{"formula": "HfTaS2Te2", "sg": "P2/m", "case": "two-dimensional (2D) nanosheet, 2-layer", "xc": "PBE+D3(BJ)", "mean nearest-neighbour (NN) spacing [Å]": 2.600, "vertical height h between the lowest and highest atoms [Å]": 10.33, "average spacing between neighboring layers [Å]": 6.412}
{"formula": "3R-MoS2", "sg": "R3m", "case": "sheet, 1 layer", "experimental value": "MoS2 (2H monolayer, P63/mmc): ionisation energy = 6.02 eV (monolayer, UPS)", "xc": "PBE+rVV10L", "valence band maximum below the vacuum level [eV]": 5.95}
{"formula": "GaSb", "sg": "I-4m2", "case": "neutral vacancy on the antimony sublattice, calculated in a cell of 32 atoms", "xc": "PBE", "DOS near EF (about ±0.4 eV) [states/eV per atom]": 0.446}
{"formula": "Sb4SeTe5", "sg": "Cm", "case": "(010) face, film thickness 6.3 Å", "xc": "PET-OMat-S (machine-learned potential)", "surface energy γ [J m-2]": 0.26}
{"formula": "CuCoAl2", "sg": "P4/mmm", "case": "neutral Co-on-Al antisite, 32-atom cell", "xc": "LDA", "average outward displacement of the defect's nearest neighbors [Å]": -0.024, "largest host-atom relaxation distance [Å]": 0.079}
{"formula": "cubic CaF2", "case": "(111) face, film thickness 9.2 Å", "experimental value": "surface energy = 0.45 J/m² ((111) face, 298 K)", "xc": "PBE", "remark": "doubtful: it includes the strain energy of another functional's geometry", "surface energy γ [J m-2]": 0.32}
{"formula": "WTiC2", "sg": "R-3m", "case": "(10-10) face, film thickness 5.3 Å", "xc": "PBEsol", "computed band-gap energy [eV]": 0.00}
{"formula": "WC-type NbN", "case": "(11-20) face, film thickness 7.3 Å", "experimental value": "NbN (phase not stated): work function = 3.92 eV", "xc": "PBEsol", "work function φ [eV]": 4.12}
{"formula": "AlBP2", "sg": "P-4m2", "case": "neutral boron interstitial, calculated in a cell of 32 atoms", "xc": "PBEsol", "net spin magnetization integrated over the cell [Bohr magnetons]": 1, "largest single-site spin moment (m_max) [Bohr magnetons]": 0.116}
{"formula": "tetragonal γ-LiAlO2", "case": "neutral vacancy on the aluminum sublattice, calculated in a cell of 32 atoms", "xc": "PBEsol", "computed largest energy gap near the Fermi level [eV]": 4.183, "computed energy of the lowest unoccupied state relative to the highest occupied state [eV]": 0.312}
{"formula": "Ag2ReTcO8", "sg": "I-4", "xc": "PBE", "remark": "doubtful", "directionally averaged hole effective mass (harmonic mean) [m0]": 3.361}
{"formula": "PbSi2C3", "sg": "P63mc", "case": "neutral vacancy on the lead sublattice, vs. pure elements, 36 atoms/cell", "xc": "SevenNet-0+D3(BJ) (machine-learned potential)", "ΔEf [eV]": -2.85}
{"formula": "GaAlAsP", "sg": "I212121", "xc": "SevenNet-0 (machine-learned potential)", "largest normal-mode wavenumber at the simulation cell's Brillouin-zone center [cm-1]": 386.0, "excess enthalpy over a mechanical mixture of P-4m2 GaAlP2 and P-4m2 GaAlAs2 [meV atom⁻¹]": -4.642}
{"formula": "Ni", "case": "(111) face, film thickness 4.1 Å", "xc": "PBE", "net magnetic moment μ [Bohr magnetons per atom]": 0.65}
{"formula": "Al5As4Sb", "sg": "I-4m2", "case": "(100) face, film thickness 8.2 Å", "xc": "HSE06", "valence band maximum below the vacuum level [eV]": 5.45}
{"formula": "TiSi", "sg": "Cmmm", "case": "neutral silicon-on-titanium antisite defect, +0.8% biaxial strain in the (010) plane, 32-atom supercell", "xc": "PBEsol", "average outward displacement of the defect's nearest neighbors [Å]": -0.033, "largest host-atom relaxation distance [Å]": 0.226}